Calculations on tantalum-site vanadium (site 2 of 3) in Ta₅Nb₂C₇ (R3̄m) (6.67% V doping) with HSEsol yield a density of states N(E) averaged over approximately E_F ± 0.4 eV of 0.275 states/eV per atom.
Calculations on U₃As₄ (I4̄3d) with r²SCAN yield a density of states N(E) averaged over approximately E_F ± 0.4 eV of 0.986 states/eV per atom, a spin polarisation in the vicinity of the Fermi level of 83.72 % and a largest atomic spin magnetic moment of 2.026 μB. When it is measured, the ordered moment is 1.85 μB (single crystal, for U, 4 K, magnetisation along the [111] easy axis).
Calculations on aluminum-site cadmium (8-fold site) in CoNi₂Cu₃Al₆ (Cmmm) (16.7% Cd doping) with PBEsol yield a density of states N(E) averaged over approximately E_F ± 0.4 eV of 0.340 states/eV per atom, a net magnetic moment of the simulation cell (spin only) of 0.000 μB and a largest atomic spin magnetic moment of 0.000 μB.
Calculations on MnNi₄Ge₆ (I4̄2m) with r²SCAN yield a density of states N(E) averaged over approximately E_F ± 0.4 eV of 0.438 states/eV per atom, a spin polarisation in the vicinity of the Fermi level of -11.50 % and a largest atomic spin magnetic moment of 4.246 μB.
With PBEsol, we obtain for cobalt-site nickel (site 4 of 4) in RhCo₃ (R3̄m) (4.17% Ni doping) a density of states N(E) averaged over approximately E_F ± 0.4 eV of 1.287 states/eV per atom, a spin polarisation in the vicinity of the Fermi level of -36.41 %, a net magnetic moment of the simulation cell (spin only) of 42.92 μB and a largest atomic spin magnetic moment of 1.779 μB.
With LDA, we obtain for Hf2TiGe2 (P4/mbm) a density of states N(E) averaged over approximately E_F ± 0.4 eV of 0.796 states/eV per atom.
Calculations on Hf5ZrN6 (R32) with vdW-DF2 yield a density of states N(E) averaged over approximately E_F ± 0.4 eV of 0.260 states/eV per atom.
Calculations on Zr₃Ni₈Al (Cm) with PBEsol yield a density of states N(E) averaged over approximately E_F ± 0.4 eV of 0.780 states/eV per atom.
With HSE06, we obtain for Sn substituting for Ga in Sc4Au2CuGa (R-3m) (1 in 4) a density of states N(E) averaged over approximately E_F ± 0.4 eV of 0.496 states/eV per atom.
With WC, we obtain for WPt₁₂ (Im3̄) a density of states N(E) averaged over approximately E_F ± 0.4 eV of 1.105 states/eV per atom.
With TM, we obtain for a neutral tungsten-on-ruthenium antisite defect in NbWRuCo₅ (Pmm2) (32-atom host supercell) a density of states N(E) averaged over approximately E_F ± 0.4 eV of 0.842 states/eV per atom.
With r²SCAN, we obtain for copper-site lithium (next to 4 Al and 4 Cu) in D03 Cu₃Al (4.17% Li doping) a density of states N(E) averaged over approximately E_F ± 0.4 eV of 0.265 states/eV per atom.
With optB88-vdW, we obtain for TiAlN₂ (I4̄2d) a density of states N(E) averaged over approximately E_F ± 0.4 eV of 0.560 states/eV per atom.
Calculations on VRh3 (Pm-3m) with WC yield a density of states N(E) averaged over approximately E_F ± 0.4 eV of 0.756 states/eV per atom.
Calculations on PdFe2Cu2Ni2 (P-1) with PBEsol yield a density of states N(E) averaged over approximately E_F ± 0.4 eV of 0.796 states/eV per atom, a spin polarisation in the vicinity of the Fermi level of -52.26 %, a largest atomic spin magnetic moment of 2.728 μB and an energy of mixing ΔE_mix (reference states: PdCu₄Ni₂ and PdFe₄Ni₂, both in space group P1̄) of 11.72 meV/atom.
Calculations on indium-site cadmium in Ba₂Zn₄InGe₃ (P4̄m2) (1 out of 4) with PBEsol yield a density of states N(E) averaged over approximately E_F ± 0.4 eV of 0.300 states/eV per atom.
With r²SCAN, we obtain for aluminum-site indium in Ti₃AlB₄ (Pmmm) (1 out of 4) a density of states N(E) averaged over approximately E_F ± 0.4 eV of 0.427 states/eV per atom.
Calculations on Sc₄RhPd₃ (P4/mmm) with HSE06 yield a density of states N(E) averaged over approximately E_F ± 0.4 eV of 0.482 states/eV per atom.
With OFR2, we obtain for rhombohedral LaCuO₃ a density of states N(E) averaged over approximately E_F ± 0.4 eV of 0.261 states/eV per atom.
Calculations on Hf₄S₃Se₃Te₂ (P3m1) with HSE06+D3(BJ) yield a density of states N(E) averaged over approximately E_F ± 0.4 eV of 0.127 states/eV per atom.
With r2SCAN+SOC, we obtain for Ta substituting for Yb in YbOs2 (P63/mmc) (1 in 12) a density of states N(E) averaged over approximately E_F ± 0.4 eV of 2.955 states/eV per atom.
Calculations on scandium-site zirconium in ScTaCr₄ (F4̄3m) (1 out of 4) with HSE06 yield a density of states N(E) averaged over approximately E_F ± 0.4 eV of 0.389 states/eV per atom.
Calculations on gallium-site silicon (site 1 of 4) in ordered MgGa₄.₅Al₀.₅ (P4/mmm) (1 out of 18) with PBEsol yield a density of states N(E) averaged over approximately E_F ± 0.4 eV of 0.397 states/eV per atom.
With HSE12s, we obtain for Mn₂Ge (P6₃/mmc) a density of states N(E) averaged over approximately E_F ± 0.4 eV of 0.457 states/eV per atom, a spin polarisation in the vicinity of the Fermi level of -31.02 % and a largest atomic spin magnetic moment of 4.582 μB.
Calculations on La3AuAl3Si2 (P-62m) with r²SCAN yield a density of states N(E) averaged over approximately E_F ± 0.4 eV of 0.443 states/eV per atom.
With HSE06, we obtain for Hf₃Co₂NiSi₃ (P3m1) a density of states N(E) averaged over approximately E_F ± 0.4 eV of 0.234 states/eV per atom.
Calculations on MoPd2 (I4/mmm) with PBEsol yield a density of states N(E) averaged over approximately E_F ± 0.4 eV of 0.734 states/eV per atom.
Calculations on niobium-site calcium in Nb₂AlC MAX phase (6.25% Ca doping) with r2SCAN+SOC yield a density of states N(E) averaged over approximately E_F ± 0.4 eV of 0.340 states/eV per atom.
Calculations on ScPd₆Sb (P4/mmm) with r2SCAN+D3(BJ)-ATM yield a density of states N(E) averaged over approximately E_F ± 0.4 eV of 0.390 states/eV per atom.
Calculations on Ca₂PtAl₃ (P6₃/mmc) with r2SCAN+SOC yield a density of states N(E) averaged over approximately E_F ± 0.4 eV of 0.325 states/eV per atom.
With LDA (VWN), we obtain for CrCo₃ (Pm3̄m) a density of states N(E) averaged over approximately E_F ± 0.4 eV of 1.544 states/eV per atom and a largest atomic spin magnetic moment of 0.000 μB.
With HSEsol, we obtain for chromium-site arsenic in CrIr₃ (Pm3̄m) (1 out of 8) a density of states N(E) averaged over approximately E_F ± 0.4 eV of 0.500 states/eV per atom, a spin polarisation in the vicinity of the Fermi level of 38.19 %, a net magnetic moment of the simulation cell (spin only) of 9.838 μB and a largest atomic spin magnetic moment of 2.907 μB.